DFT results

| Compound | Symmetry | System | Functional | Remark | Result | experiment |
|---|---|---|---|---|---|---|
| orthorhombic PtRuO4 | Cmmm | +1.2% biaxial strain parallel to (001) | SevenNet-0 (machine-learned potential) | - | energy difference ΔE with respect to the unstrained lattice 2.158 meV per atom; mean in-plane stress σ∥ (positive = tensile) 2.663 GPa | - |
| wurtzite cadmium oxide | - | - | PBEsol | without LO-TO splitting | highest-frequency Γ mode without LO–TO splitting 436 1/cm | CdO (rocksalt, Fm-3m): highest zone-centre phonon = 262 cm⁻¹ (infrared measurements) |